First-principles data

[r²SCAN] Tl4Se5Te (space group I4/m), at 2 GPa: atomic volume = 27 Å³ per atom
[r²SCAN] Rh₃Mn₂Sb (space group P3̄m1): atomic volume = 15 Å³ per atom
[LDA] AgBC₄N₄ (space group P4̄3m): atomic volume = 18 Å³ per atom
[HISS+SOC] TaCo2Al5 (space group I4/mmm), at 6 GPa: atomic volume = 13 Å³ per atom
[PET-OMat-S (machine-learned potential)] Al₂Ga₅Sb₇ (space group I4̄m2): atomic volume = 30 Å³ per atom
[HISS] Mn₂UGe₂ (space group I4/mmm), under biaxial strain of +2.4% in the (001) plane (remark: doubtful): atomic volume = 21 Å³ per atom; vs experimental value: unstrained Mn2UGe2 (I4/mmm): volume = 17.12 Å³/atom (diffraction)
[r²SCAN] alpha′-InAg₃ (space group Pm3̄m), uniaxially strained by +1.2% along [111]: atomic volume = 18 Å³ per atom; vs experimental value: unstrained InAg3 (Pm-3m): volume = 17.79 Å³/atom (diffraction)
[r²SCAN] In₂Ta₃Te₆ (space group R32): atomic volume = 29 Å³ per atom
[r²SCAN] Ag₃Rh₅ (space group Pmm2): atomic volume = 15 Å³ per atom
[vdW-DF-cx] K2GeF6 (space group P-3m1): atomic volume = 15 Å³ per atom; vs experimental value: volume = 14.13 Å³/atom (diffraction)
[TM] Hg₂Mg₄STe₅ (space group P3m1), at 1 GPa: atomic volume = 25 Å³ per atom
[r²SCAN] Au₂AgCuBa₄O₈ (space group I4/mmm), at 5 GPa: atomic volume = 17 Å³ per atom
[MACE-MPA-0+D3(BJ) (machine-learned potential)] AlScYLaO₆ (space group R3), under biaxial strain of +0.8% in the (0001) plane: atomic volume = 12 Å³ per atom
[SevenNet-0 (machine-learned potential)] Fe2GaC (space group P63/mmc) (remark: not the ground state): atomic volume = 11 Å³ per atom
[CHGNet 0.3.0 (machine-learned potential)] B2 ZnSc (space group Pm3̄m): atomic volume = 19 Å³ per atom; vs experimental value: volume = 18.80 Å³/atom (diffraction)
[LDA] BaB₆ (space group Pm3̄m): atomic volume = 11 Å³ per atom; vs experimental value: volume = 11.11 Å³/atom (diffraction)
[r2SCAN+D3(BJ)] Mo₃Se₄Te₂ (space group P3m1), at 3 GPa: atomic volume = 21 Å³ per atom
[r2SCAN+SOC] 1T-PdSe₂: atomic volume = 21 Å³ per atom; vs experimental value: PdSe2 (Pbca): volume = 21.20 Å³/atom (diffraction)
[PET-OMat-S (machine-learned potential)] Al₄PtRu₃ (space group R3̄m), under biaxial strain of +0.75% in the (0001) plane: atomic volume = 14 Å³ per atom
[MACE-MPA-0 (machine-learned potential)] SnPb₃S₄ (space group Pmma): atomic volume = 27 Å³ per atom
[HISS+SOC] Ca2Lu2O5 (space group P4/mmm): atomic volume = 15 Å³ per atom
[r2SCAN+D3(BJ)] Pt₂VS₂Se₄ (space group P3m1), opposite spins on successive (101̄0) layers: atomic volume = 20 Å³ per atom
[PET-OMat-S (machine-learned potential)] V₃WO₈ (space group P2/m) (remark: doubtful: it relaxed to a cell whose proportions differ from the given one's by over 8%): atomic volume = 11 Å³ per atom
[AM05] MnNaCs₂H₆ (space group P3̄m1), under biaxial strain of -3% in the (0001) plane: atomic volume = 18 Å³ per atom